DFT results

* LiTaN2 (space group I-42d): PBEsol mean electron effective mass 0.49 m_e
* magnesium antimonate (space group P-31m, No. 162): r2SCAN calculated smallest direct gap 3.236 eV; vs experimental value: MgSb2O6 (P42/mnm): optical gap = 4.3 eV (powder, optical)
* SrSi2-type barium disilicide, +1.2% biaxial strain in the (001) plane: SOGGA (remark: without LO-TO splitting) highest zone-center phonon frequency 378 cm-1; vs experimental value: BaSi2 (orthorhombic, Pnma): highest zone-centre phonon = 486 cm⁻¹ (film, Raman microscopy)
* beta-aluminum titanate (space group Cmcm, No. 63): HSE06 calculated smallest direct gap 5.012 eV